Simulation summary

| compound | symmetry | system | theory | remark | result | experiment |
|---|---|---|---|---|---|---|
| C$_5$H$_{10}$N$_2$O$_6$ | P2$_1$ | at a pressure of 6 GPa | rVV10 | doubtful: the cell isn't fully relaxed | volume 7 Å³ per atom | C5H10N2O6 (P21) at ambient pressure: volume 9.01 Å³/atom (80 K, diffraction) |
| Nb$_2$CuAl$_3$ | R$\bar{3}$m | - | HSE06 | - | elastic constant C44 123.2 GPa; Poisson's ratio (Hill average) 0.190; longitudinal speed of sound in a polycrystal 7.357 km/s; transverse speed of sound in a polycrystal 4.550 km/s; elastic Debye temperature 605.0 K | - |